Simulation summary

Q: What does DFT-HSE06 give for Al2Ca2SiO7 (P2_1)?
A: The calculated VBM–CBM gap is 6.1 eV.
In experiments on Al2Ca2SiO7 (tetragonal, P-421m), the optical gap is 5.74 eV (powder, host absorption edge, undoped, diffuse reflectance).

Q: What does r2SCANh give for V7FeAg7BaF48 (C2/m)?
A: The calculated VBM–CBM gap is 1.1 eV.

Q: What does DFT-HSE06 give for Bi2Ca4O (I-42d)?
A: The calculated VBM–CBM gap is 1.0 eV.

Task: estimate the DFT-HSE06 result for ZrMgCl6 (P-31c).
Answer: calculated VBM–CBM gap 5.0 eV

Task: estimate the DFT-HSE06 result for Ir2Si (Pnma).
Answer: calculated VBM–CBM gap 0.0 eV

Task: estimate the DFT-HSE06 result for Na2HgGeO4 (Pc).
Answer: calculated VBM–CBM gap 2.9 eV

Q: What does DFT-HSE06 give for MnSbF9 (P-3)?
A: The calculated VBM–CBM gap is 4.8 eV.

Task: estimate the DFT-HSE06 result for HP-Bi2O3 (P31c).
Answer: calculated VBM–CBM gap 2.6 eV
Experimentally, Bi2O3 (α) has a band gap of 2.85 eV (indirect).

Task: estimate the r2SCAN+U+rVV10 result for FeBiO4 (I4_1md).
Answer: calculated VBM–CBM gap 0.2 eV

Q: What does DFT-HSE06 give for Na2CuSbS4 (I-4)?
A: The calculated VBM–CBM gap is 2.1 eV.

Task: estimate the DFT-HSE06 result for Mg4Li10O9 (P4_2/nmc).
Answer: calculated VBM–CBM gap 5.6 eV

Task: estimate the DFT-HSE06 result for CsRb2Br2Cl (I4/mmm).
Answer: calculated VBM–CBM gap 5.6 eV

Task: estimate the DFT-HSE06 result for As2Te3 (P-31c).
Answer: calculated VBM–CBM gap 0.6 eV
Experiment gives As2Te3 (amorphous) an optical gap of 0.83 eV (300 K, liquid quenched).

Task: estimate the DFT-HSE06 result for Ba4Fe6O16Se (I-43m).
Answer: calculated VBM–CBM gap 4.5 eV

Task: estimate the DFT-HSE06 result for Ir2HgS4 (Fd-3m).
Answer: calculated VBM–CBM gap 1.9 eV

Q: What does DFT-HSE06 give for RhAl7O12 (P-1)?
A: The calculated VBM–CBM gap is 4.6 eV.

Task: estimate the DFT-HSE06 result for TiSc2O5 (Pnma).
Answer: calculated VBM–CBM gap 4.9 eV

Q: What does G0W0 with spin-orbit coupling give for Bi12SnO20 (I23)?
A: The calculated VBM–CBM gap is 3.5 eV.
As measured, it has a band gap of 2.86 eV (powder, 295 K, diffuse reflectance).

Task: estimate the r2SCANh result for Cs2Na2SnSi11As10P2 (Pm).
Answer: calculated VBM–CBM gap 2.1 eV

Task: estimate the DFT-HSE06 result for Al4CdLi2Te8 (C2).
Answer: calculated VBM–CBM gap 2.4 eV

Q: What does DFT-r2SCAN give for Ti3NbN4 (I4/mmm)?
A: The calculated VBM–CBM gap is 0.0 eV.

Q: What does r2SCAN+rVV10 give for Cs2LiSbCl6 (Fm-3m)?
A: The calculated VBM–CBM gap is 3.2 eV.

Task: estimate the DFT-HSE06 result for ZnPo (F-43m) (remark: without spin-orbit coupling).
Answer: calculated VBM–CBM gap 0.5 eV

Task: estimate the DFT-HSE06 result for Zr7Hf8BiO32 (Cm).
Answer: calculated VBM–CBM gap 2.6 eV